Computed values

With DFT (r2SCAN), we obtain for Th2N2Se in P-3m1 a K0 of 123 GPa.

With DFT (r2SCAN), we obtain for KRu2P2 in I4/mmm a calculated bandgap energy of 0.00 eV.

Calculations on Li3GeSb3Te7 in R3 with r2SCAN+rVV10 yield a V/N of 28.2 Å3/atom.

Calculations on suolunite (Ca2Si2O5(OH)2·H2O) with hybrid DFT (HSE06) yield a calculated bandgap energy of 7.07 eV.

With DFT (r2SCAN), we obtain for KBH4 in F-43m an ion-clamped dielectric constant of 2.06, a lowest optical phonon frequency ω_opt(Γ) of 198 cm-1 and a top of the phonon spectrum at Γ with the LO–TO correction applied of 2397 cm-1.

As measured, ThCo (Cmcm) has a volume of 21.16 Å³/atom (diffraction). With DFT (PBEsol), we obtain for CrB-type ThCo a V/N of 19.7 Å3/atom.

With DFT (r2SCAN), we obtain for CsCo2TaSe6 in Cm a mass density of 5.41 g cm⁻³, an energy relative to competing phases of 25 meV atom⁻¹ and a cohesive energy per atom of 4.06 eV/atom.

Calculations on LiBiTe2 in P4mm with DFT (r2SCAN) yield a mass density of 6.22 g cm⁻³, an energy relative to competing phases of 76 meV atom⁻¹ and a cohesive energy per atom of 2.64 eV/atom.

Calculations on Y3SbTeSe2 in P4/mmm with r2SCAN+rVV10 yield a magnetization M of 0.00 μB/atom.

With r2SCAN+rVV10, we obtain for Tl2SiCl6 in Fm-3m an E_form of -1.34 eV/atom.

Calculations on Zr6CO2 in P-31m with DFT (r2SCAN) yield a V/N of 16.2 Å3/atom.

Calculations on Pr3AgO6 in P-1 with DFT (r2SCAN) yield an ion-clamped dielectric constant of 5.29, a lowest optical phonon frequency ω_opt(Γ) of 66 cm-1, a top of the phonon spectrum at Γ with the LO–TO correction applied of 638 cm-1 and an average polar-mode frequency ⟨ω⟩ of 104 cm-1.